r2SCAN run on CdZnSn4O10 in Amm2, +2% biaxial strain in the (010) plane finished: calculated electronic band gap = 1.3 eV
rSCAN run on fluorite-type AuIn2, +0.5% biaxial strain in the (001) plane finished: calculated electronic band gap = 0.0 eV [experiment: unstrained AuIn2 (Fm-3m): band gap = 0 eV (a metal, no gap)]
PBEsol run on CdHgZn2Te4 in R3m finished: calculated electronic band gap = 0.2 eV
PBEsol run on Cr2VWMn4 in R-3m, +2.25% biaxial strain in the (0001) plane, other dimensions held finished: calculated electronic band gap = 0.0 eV